formula, space group, system, method, result, measured
CuPd2Zr, I4/mmm, -, DFT (r2SCAN), unit-cell edge length a 3.982 Å; lattice constant c 7.835 Å; crystallographic density D_x 9.826 g/cm^3; average nearest-neighbour interatomic distance 2.793 Å; minimum first-shell coordination distance d_min of Zr 2.793 Å; first-shell Zr bond distance (max.) 2.816 Å, -
BiBr3, P2_1/c, "ε_[010] = +0.5%, uniaxial", rev-vdW-DF2, unit-cell edge length a 6.834 Å; cell length b 12.45 Å; lattice constant c 7.134 Å; crystallographic density D_x 5.227 g/cm^3; average nearest-neighbour interatomic distance 2.892 Å; minimum first-shell coordination distance d_min of Bi 2.890 Å, -
PtCaBa, P4/nmm, -, DFT (PBEsol), unit-cell edge length a 4.745 Å; lattice constant c 7.971 Å; crystallographic density D_x 6.893 g/cm^3; average nearest-neighbour interatomic distance 3.068 Å, -
ZrAl2BaO6, P2_1/c, +2.4% biaxial strain parallel to (001), DFT (r2SCAN), unit-cell edge length a 5.650 Å; cell length b 5.324 Å; lattice constant c 10.38 Å; crystallographic density D_x 4.496 g/cm^3; average nearest-neighbour interatomic distance 1.877 Å; minimum first-shell coordination distance d_min of Zr 2.013 Å, -
LaKAs, Imm2, -, DFT (r2SCAN), unit-cell edge length a 4.536 Å; cell length b 5.014 Å; lattice constant c 16.64 Å; crystallographic density D_x 4.440 g/cm^3; average nearest-neighbour interatomic distance 3.123 Å; minimum first-shell coordination distance d_min of As 2.986 Å, -
AlGaO3, C2/c, -1.6% biaxial strain in the (001) plane, DFT (r2SCAN), unit-cell edge length a 9.199 Å; cell length b 8.343 Å; lattice constant c 5.056 Å; crystallographic density D_x 4.994 g/cm^3; average nearest-neighbour interatomic distance 1.836 Å; minimum first-shell coordination distance d_min of Ga 1.808 Å, -
C3H6O, P2_1/c, at p = 3 GPa, r2SCAN+D3(BJ), unit-cell edge length a 8.877 Å; cell length b 3.730 Å; lattice constant c 8.437 Å; crystallographic density D_x 1.397 g/cm^3; average nearest-neighbour interatomic distance 1.104 Å; minimum first-shell coordination distance d_min of O 1.217 Å, "C3H6O (P21/c): a = 9.464, c = 8.939 Å (3 K, neutron powder diffraction, on the paper's own axes)"
CuAu-ordered GaInP2, P-4m2, -2.4% biaxial strain parallel to (001), DFT (PBEsol), unit-cell edge length a 3.893 Å; lattice constant c 5.822 Å; crystallographic density D_x 4.638 g/cm^3; average nearest-neighbour interatomic distance 2.396 Å; minimum first-shell coordination distance d_min of Ga 2.358 Å; first-shell Ga bond distance (max.) 2.358 Å, -